With OFR2, we obtain for Ba₂Cu₃S₅ in Cmmm a volume of 23.2 A^3/atom.
Calculations on K₅AgO₂Po in P4/mmm with GGA-PBEsol yield a volume of 29.9 A^3/atom.
Calculations on SrPtWO6 in P312 with GGA-PBEsol yield a volume of 14.0 A^3/atom.
Calculations on NiSn in Cmcm with r²SCAN yield a volume of 16.2 A^3/atom. Experiment gives NiSn (P63/mmc) a volume of 18.18 Å³/atom (diffraction).
With SOGGA, we obtain for TiNiGe in P-62m a volume of 13.4 A^3/atom.
Calculations on PdPt₅ in C2/m with PET-OMat-S (machine-learned potential) yield a volume of 15.5 A^3/atom.
Calculations on H2Mg2O3 in P-3m1 with r²SCAN+D3(BJ) yield a volume of 8.3 A^3/atom.
Calculations on AcGaF₆ in R3̄m (under an applied pressure of 4 GPa) with HSE yield a volume of 12.4 A^3/atom.